Calculated properties

Experimentally, VIr3 (Pm-3m) has a volume of 13.85 Å³/atom (diffraction). We ran DFT-LDA on hexagonal VIr₃ [P6₃/mmc] and found that its mean atomic volume is 13.5 Å³/atom.
We ran GGA-PBEsol on Hf4Nb4InGa [Cmmm] and found that its mean atomic volume is 19.1 Å³/atom.
When orthorhombic Sc₂S₃ [Pnma] is calculated with HSE, the mean atomic volume is 18.5 Å³/atom.
When rhombohedral Sn₃Te₂Se [R32] is calculated with r²SCAN, the mean atomic volume is 30.6 Å³/atom.
Measurements on MgSiO3 (Pbca) at ambient pressure find a volume of 10.43 Å³/atom (diffraction). We ran PET-OMAD-S (machine-learned potential) on rhombohedral MgSiO₃ [R32] (at a pressure of 6 GPa) and found that its mean atomic volume is 8.5 Å³/atom.
When rhombohedral CaIrGe₂ [R-3m] is calculated with optB86b-vdW+U, the mean atomic volume is 19.4 Å³/atom.
We ran rVV10 on TaVCSe2 [P3m1] and found that its mean atomic volume is 16.6 Å³/atom.
Experimentally, NiB (Cmcm) has a volume of 8.02 Å³/atom (diffraction). We ran r2SCAN-L on orthorhombic NiB [Cmcm] and found that its mean atomic volume is 8.0 Å³/atom.
We ran PBE0 on orthorhombic ordered Al₀.₆Ga₀.₄As [Imm2] and found that its mean atomic volume is 22.9 Å³/atom.
We ran PET-OMAD-S+D3(BJ) (machine-learned potential) on tetragonal CdZn₄SSe₄ [I-4m2] and found that its mean atomic volume is 22.0 Å³/atom.
We ran GGA-PBEsol on tetragonal CdAg₂TiS₄ [I-4] and found that its mean atomic volume is 22.4 Å³/atom.
When orthorhombic Li₂SiSSe₂ [Cmc2₁] is calculated with optB88-vdW, the mean atomic volume is 22.0 Å³/atom.
When tetragonal GeTe₂ [I4/mcm] is calculated with rMS-RPBEl, the mean atomic volume is 27.1 Å³/atom.
When monoclinic ordered BCl₀.₅Br₂.₅ [Pm] is calculated with r2SCAN+D3(BJ), the mean atomic volume is 30.0 Å³/atom.
When Ga2Te5 [I4/m] is calculated with r²SCAN, the mean atomic volume is 32.8 Å³/atom.
We ran SOGGA on tetragonal NaCa₂SbO [P4/mmm] and found that its mean atomic volume is 20.7 Å³/atom.
We ran mBEEF on tetragonal SrGa₂B₂N [I4/mmm] (at a pressure of 5 GPa) and found that its mean atomic volume is 13.0 Å³/atom.
We ran GGA-PBEsol on rhombohedral BaAu₂Ni [R-3m] and found that its mean atomic volume is 23.4 Å³/atom.
We ran HSE on tetragonal ordered Hf₀.₈Zr₀.₂ [I4/m] and found that its mean atomic volume is 23.1 Å³/atom.
When tetragonal CaMgSe₂ [P4/mmm] (-0.5% biaxial strain parallel to (100)) is calculated with PBEsol+D3, the mean atomic volume is 22.5 Å³/atom.
We ran DFT-LDA on orthorhombic MgSe₂ [Pnnm] and found that its mean atomic volume is 22.1 Å³/atom.
We ran revTPSS on orthorhombic PbSn₃Se₄ [Cmmm] and found that its mean atomic volume is 27.2 Å³/atom.
When trigonal Ga₃P₂As [P3m1] is calculated with r2SCAN-L, the mean atomic volume is 21.1 Å³/atom.
We ran HSE on tetragonal WRuCo₂ [P4/mmm] and found that its mean atomic volume is 12.1 Å³/atom.